Simulation summary

According to PBEsol, Fe2SSe in P-6m2 has a lattice constant a of 3.363 Å, a lattice constant c of 5.176 Å, a density of 7.294 g/cm³, a mean distance to the nearest neighbour of 2.305 Å, a shortest distance from S to its first shell of neighbours of 2.275 Å and a longest distance from S to its first shell of neighbours of 2.275 Å.

At the PBE level, Na2LiSbO4 in P-6m2 (-0.5% biaxial strain in the (0001) plane) shows an energy relative to the unstrained cell of 0.383 meV/atom and a mean in-plane stress, positive in tension of -0.869 GPa.

According to PBE, Pb2TiSnO6 in No. 25 has a formation energy of -1.85 eV/atom.

According to PBEsol, TaVNbCN2 in No. 38 (biaxially strained by +1.5% in the (010) plane) has a density of states within about 0.4 eV of the Fermi level of 0.297 states/eV per atom, an energy relative to the unstrained cell of 8.326 meV/atom and a mean in-plane stress, positive in tension of 8.378 GPa.

According to PBEsol, mercury(I) oxide (Hg2O) in No. 224 (remark: doubtful) has a density of states within about 0.2 eV of the Fermi level of 0.216 states/eV per atom.

At the PBE level, CdZn5STe5 in No. 156 shows a hole mass (harmonic mean over directions) of 0.296 m_e.

According to PBE, Pd3Ag3Sn2 in No. 25 (+2.25% shear deformation between [010] and [100]) has a mean distance to the nearest neighbour of 2.846 Å, a shortest distance from Ag to its first shell of neighbours of 2.836 Å and a longest distance from Ag to its first shell of neighbours of 3.051 Å.

According to PBE+D3(BJ), Sc2SSeTe in R3m has a formation energy of -1.60 eV/atom.

At the PBEsol level, Zr6Co7Al16 in No. 225 shows a calculated band gap of 0.00 eV.

At the PBE+U level, RbCoF4 in No. 38 shows a lattice constant a of 3.971 Å, a lattice constant b of 16.15 Å and a lattice constant c of 9.283 Å.

According to PBEsol, Pb3ZrHf2O9 in No. 65 (remark: doubtful) has an electron effective mass of 0.27 m_e.

According to r2SCAN, ZrW2TiSi4 in Pmm2 (at 16 GPa) has a lattice constant a of 3.100 Å, a lattice constant b of 7.789 Å, a lattice constant c of 4.751 Å, a density of 8.960 g/cm³, a mean distance to the nearest neighbour of 2.542 Å and a shortest distance from Si to its first shell of neighbours of 2.510 Å.

At the PBEsol level, MoGeSi in No. 107 (biaxially strained by +1.2% in the (110) plane) shows a lattice constant a of 3.258 Å, a lattice constant c of 8.104 Å, a density of 7.592 g/cm³, a mean distance to the nearest neighbour of 2.623 Å, a shortest distance from Si to its first shell of neighbours of 2.616 Å and a longest distance from Si to its first shell of neighbours of 2.780 Å.

According to PBE, AgNi2Sn in No. 216 has a density of 9.441 g/cm³, a mean distance to the nearest neighbour of 2.698 Å, a lattice constant a of 6.232 Å and a mean distance from the Ni site to its 8 nearest neighbours of 2.698 Å.

According to r2SCAN, Sr2VReS6 in No. 225 has a density of states within about 0.2 eV of the Fermi level of 0.527 states/eV per atom and a largest spin moment on one atom of 0.001 μB.

According to PBEsol+SOC, a sheet of PtPdSe2S2 (+1.5% uniaxial strain along a shortest lattice vector, other dimensions held) has a calculated smallest direct gap of 1.344 eV.

According to r2SCAN, La2AlAs3 in No. 187 (external pressure of 1 GPa) has a density of states within about 0.2 eV of the Fermi level of 0.381 states/eV per atom.

At the PBEsol level, CrTi5ZrN7 in No. 107 (+3.6% shear deformation between [001] and [100]) shows a magnetic moment of 0.15 μB/atom.

At the r²SCAN+rVV10 level, orthorhombic silicon diselenide in No. 72 (+1% (100) biaxial strain, out-of-plane dimension fixed) shows a hole mass (harmonic mean over directions) of 1.310 m_e.

At the PBE level, GaInAlN3 in No. 156 shows a formation energy of -0.19 eV/atom.

According to PBE0, Sn3Si in P-4m2 (-3% biaxial strain in the (100) plane) (remark: doubtful: the step to a band edge, which was taken from another method's bands, may not hold here) has a calculated band gap of 0.50 eV.

According to PBE, lanthanum lutetium oxide (LaLuO3) in No. 156 has a lattice constant a of 3.764 Å, a lattice constant c of 5.996 Å, a density of 8.168 g/cm³ and a shortest distance from La to its first shell of neighbours of 2.349 Å.

At the r2SCAN level, yttrium orthoaluminate (YAlO3) in No. 155 (external pressure of 6 GPa) shows a calculated band gap of 4.90 eV.

According to PBEsol, MnFe2PtNi8 in No. 25 has a density of states within about 0.4 eV of the Fermi level of 0.856 states/eV per atom, a spin polarisation near the Fermi level of -31.71 % and a largest spin moment on one atom of 3.219 μB.

At the r2SCAN level, copper dialuminide (CuAl2) in No. 139 shows a lattice constant a of 2.744 Å, a lattice constant c of 11.30 Å, a density of 4.587 g/cm³, a mean distance to the nearest neighbour of 2.611 Å, a shortest distance from Al to its first shell of neighbours of 2.611 Å and a longest distance from Al to its first shell of neighbours of 2.900 Å. Measurements on it find a = 4.04, c = 5.8 Å (θ'). Measurements on CuAl2 (θ, I4/mcm) find a density of 4.36 g/cm³.

At the PBE+D3 level, WZ indium arsenide shows a lowest optical phonon at the zone centre (negative if imaginary) of 37.26 cm⁻¹.

According to PET-OMat-S (machine-learned potential), MoWN2 in No. 123 (remark: without LO-TO splitting) has a highest zone-center phonon of 393 cm-1.

According to PBEsol, layered Li2MnO3 (remark: not the ground state) has a largest spin moment on one atom of 2.412 μB. Experimentally, it has an ordered moment of 2.345 μB (for Mn, 6 K, neutron powder diffraction).

At the PBE+D3 level, BaSrF2Cl2 in No. 74 (under uniaxial strain of -0.75% in the [001] direction) shows a calculated smallest direct gap of 5.666 eV.

At the PBEsol level, KYSi2O6 in No. 123 (external pressure of 4 GPa) shows a lattice constant a of 3.596 Å, a lattice constant c of 7.139 Å, a density of 5.040 g/cm³, a mean distance to the nearest neighbour of 1.924 Å and a mean distance from the K site to its 12 nearest neighbours of 2.606 Å.

At the GLLB-SC level, W3MoTe8 in No. 187 shows a hole mass (harmonic mean over directions) of 0.492 m_e.

At the AM05+SOC level, VMo2N3 in No. 194 shows a density of states within about 0.4 eV of the Fermi level of 0.464 states/eV per atom.